Ti substituting for Zr in Zr2V3Ru in P63/mmc (1 in 12) was studied in r2SCAN, where its unit-cell parameter a equals 5.265 Å, its lattice parameter c equals 8.166 Å, its average of the 16 shortest interatomic distances from the doping site equals 3.040 Å and its volume change per atom equals -0.838 %. BiInTe3 in P21/m was studied in HSE06+D3, where its unit-cell parameter a equals 8.700 Å, its cell parameter along the b axis equals 4.379 Å, its lattice parameter c equals 10.99 Å, its theoretical density equals 5.869 g/cm^3, its average nearest-neighbor distance ⟨d_NN⟩ equals 2.790 Å and its angle between the a and c axes of the conventional cell equals 107.3 deg. Chromium incorporated on the niobium sublattice (Cr_Nb) in Zr4NbZn3 in P4/mmm (site fraction 1/4) was studied in r2SCAN, where its unit-cell parameter a equals 3.370 Å, its lattice parameter c equals 13.20 Å, its average of the 14 shortest interatomic distances from the doping site equals 3.068 Å and its volume change per atom equals -1.111 %. Scandium incorporated on the zirconium sublattice (Sc_Zr) in ZrIrGa2 in Cmcm (site fraction 1/8) was studied in r2SCAN, where its unit-cell parameter a equals 4.230 Å, its cell parameter along the b axis equals 9.724 Å, its lattice parameter c equals 6.466 Å, its average of the 15 shortest interatomic distances from the doping site equals 3.082 Å and its volume change per atom equals 0.023 %. Hydrogen incorporated on the oxygen sublattice (H_O) in corundum-type In2O3 (site fraction 1/24) was studied in r2SCAN, where its unit-cell parameter a equals 5.535 Å, its lattice parameter c equals 14.59 Å, its average of the 4 shortest interatomic distances from the doping site equals 2.327 Å and its volume change per atom equals 0.976 %. Within PBEsol, Mg4FeRh5 in P4/mmm is found to have a unit-cell parameter a of 3.052 Å and a lattice parameter c of 15.33 Å. Antimony incorporated on the tin sublattice (Sb_Sn) in SrMg6Sn2 in P4/mmm (site fraction 1/8) was studied in r2SCAN, where its unit-cell parameter a equals 4.627 Å, its lattice parameter c equals 10.84 Å, its average of the 5 shortest interatomic distances from the doping site equals 2.960 Å and its volume change per atom equals 0.113 %. Antimony incorporated on the selenium sublattice (Sb_Se) (site 1 of 4) in TaW3S4Se4 in Cm (Sb doping level: 12.5%) was studied in r2SCAN+D3(BJ), where its unit-cell parameter a equals 25.87 Å, its cell parameter along the b axis equals 3.262 Å, its lattice parameter c equals 5.655 Å, its average of the 3 shortest interatomic distances from the doping site equals 2.800 Å and its volume change per atom equals 1.532 %. Within r2SCAN, BaGaBO3F2 in P63/m is found to have a unit-cell parameter a of 4.894 Å and a lattice parameter c of 9.576 Å. Experiment gives it a = 4.907, c = 9.62 Å (diffraction). Within r2SCAN, In7P3As4 in Imm2 is found to have a unit-cell parameter a of 4.259 Å, a cell parameter along the b axis of 29.81 Å and a lattice parameter c of 6.016 Å. Iridium incorporated on the ruthenium sublattice (Ir_Ru) in YRu2Ga2B in P4/mmm (site fraction 1/8) was studied in r2SCAN, where its unit-cell parameter a equals 4.153 Å, its lattice parameter c equals 5.434 Å, its average of the 2 shortest interatomic distances from the doping site equals 2.093 Å and its volume change per atom equals 0.168 %. A (010) film of Pb3Sn2Se5 (about 9 Å thick ({100} on the underlying cubic axes)) was studied in PBEsol, where its unit-cell parameter a equals 4.268 Å, its cell parameter along the b axis equals 21.37 Å, its average nearest-neighbor distance ⟨d_NN⟩ equals 2.929 Å and its geometric thickness (center to center of the outermost atoms) equals 5.977 Å. Within r2SCAN, Ge substituting for As (site 1 of 3) in In2Ga3As3Sb2 in Cm (1 in 9) is found to have a unit-cell parameter a of 14.15 Å, a cell parameter along the b axis of 4.207 Å, a lattice parameter c of 10.47 Å, an average of the 4 shortest interatomic distances from the doping site of 2.486 Å and a volume change per atom of -0.390 %. Within r2SCAN, Cs2BrClF2 in I4mm is found to have a unit-cell parameter a of 4.269 Å and a lattice parameter c of 19.78 Å. Selenium incorporated on the phosphorus sublattice (Se_P) in RbCd4P2As in R-3m (Se doping level: 25%) was studied in r2SCAN, where its unit-cell parameter a equals 4.482 Å, its lattice parameter c equals 37.01 Å, its average of the 4 shortest interatomic distances from the doping site equals 2.834 Å and its volume change per atom equals 2.991 %. Within r2SCAN, As substituting for N in Zr3GaN2 in P63/mmc (1 in 12) is found to have a unit-cell parameter a of 3.287 Å, a lattice parameter c of 19.48 Å, an average of the 6 shortest interatomic distances from the doping site of 2.537 Å and a volume change per atom of 3.255 %. Within HSE06, sulfur incorporated on the nitrogen sublattice (S_N) (6-fold site) in Sr2BN2F in Pnma (site fraction 1/16) is found to have a unit-cell parameter a of 9.929 Å, a cell parameter along the b axis of 3.938 Å, a lattice parameter c of 10.36 Å, a mean distance between the dopant and the closest atom of 1.907 Å and a volume change per atom of 2.764 %. Ti4SiC2S in P-6m2 was studied in r2SCAN, where its unit-cell parameter a equals 3.128 Å and its lattice parameter c equals 11.98 Å. Tellurium incorporated on the selenium sublattice (Te_Se) (next to 4 Rh) in AgRh5Se8 in F-43m (Te doping level: 3.12%) was studied in r2SCAN, where its unit-cell parameter a equals 10.46 Å, its average of the 4 shortest interatomic distances from the doping site equals 2.603 Å and its volume change per atom equals 0.613 %. Within r2SCAN, hafnium incorporated on the zirconium sublattice (Hf_Zr) (next to 8 In and 4 Zr) in Zr4AuIn3 in P4/mmm (site fraction 1/16) is found to have a unit-cell parameter a of 3.139 Å, a lattice parameter c of 17.29 Å, an average of the 12 shortest interatomic distances from the doping site of 3.136 Å and a volume change per atom of -0.173 %. Within r2SCAN, lithium incorporated on the gold sublattice (Li_Au) in YAuSi in P31m (site fraction 1/9) is found to have a unit-cell parameter a of 7.011 Å, a lattice parameter c of 4.156 Å, an average of the 12 shortest interatomic distances from the doping site of 3.025 Å and a volume change per atom of 0.098 %. Within r2SCAN+D3(BJ), hydrogen incorporated on the oxygen sublattice (H_O) (site 3 of 3) in beta-SeO2 in Pmc21 (site fraction 1/16) is found to have a unit-cell parameter a of 5.096 Å, a cell parameter along the b axis of 4.506 Å, a lattice parameter c of 7.470 Å, an average of the 2 shortest interatomic distances from the doping site of 1.814 Å and a volume change per atom of 0.864 %. Within r2SCAN, Ti5Mn4Fe in P4/mmm (remark: doubtful) is found to have a unit-cell parameter a of 3.009 Å, a lattice parameter c of 15.02 Å, a theoretical density of 6.291 g/cm^3, an average nearest-neighbor distance ⟨d_NN⟩ of 2.598 Å and a minimum interatomic distance of 2.582 Å. Within HSE06, calcium incorporated on the barium sublattice (Ca_Ba) (6-fold site) in Ba3V2O8 in R-3m (Ca doping level: 8.33%) is found to have a unit-cell parameter a of 5.797 Å, a lattice parameter c of 21.04 Å, an average of the 6 shortest interatomic distances from the doping site of 2.520 Å and a volume change per atom of -1.332 %.